According to r²SCAN, monoclinic KTl2TaO4 (Cm) (-1% biaxial strain in the (001) plane) (remark: without LO-TO splitting) has a highest-frequency Γ mode without LO–TO splitting of 850 cm-1.

According to GGA-PBEsol, tetragonal SrRh4P3 (P4/mmm) (remark: without LO-TO splitting) has a highest-frequency Γ mode without LO–TO splitting of 404 cm-1.

According to GGA-PBEsol, orthorhombic Cu2ZnSiSe2Te2 (Fmm2) (+2% uniaxial strain along [001], other dimensions held) (remark: doubtful: differences from other cells or methods may come from unequal k-meshes, smearings or other settings; without LO-TO splitting) has a highest-frequency Γ mode without LO–TO splitting of 360 cm-1.

At the MACE-MPA-0 (machine-learned potential) level, PdCoO2 delafossite (+1.5% uniaxial strain along [1-100], other dimensions held) (remark: without LO-TO splitting) shows a highest-frequency Γ mode without LO–TO splitting of 509 cm-1. Experimentally, unstrained PdCoO2 (delafossite, R-3m) has a highest zone-centre phonon of 730 cm⁻¹ (single crystal).